DFT results

DFT-HSE06 predicts that Cu2SiTe3 (space group Cc) has a calculated direct gap Eg^dir of 1.06 eV, a calculated E_gap with SO coupling of 0.82 eV, a ρ_calc of 5.66 g/cm3 and a ΔE vs. competing phases of -5 meV atom⁻¹. When Cu2SiTe3 (phase not stated) is measured, the density is 5.69 g/cm³ (300 K).
DFT-HSE06 gives ordered Mg0.2Hg0.8Te (space group I-4m2) a calculated direct gap Eg^dir of 0.49 eV and a calculated E_gap with SO coupling of 0.20 eV.
DFT-HSE06 gives AgInW2O8 (silver indium tungsten oxide) (space group P2/c) a calculated direct gap Eg^dir of 3.52 eV and a calculated E_gap with SO coupling of 3.36 eV. In experiments on AgInW2O8 (P2/c), the band gap is 3.12 eV (nanostructure, UV-vis diffuse reflectance).
DFT-HSE06 gives olivine-type dicalcium germanate a calculated direct gap Eg^dir of 5.54 eV.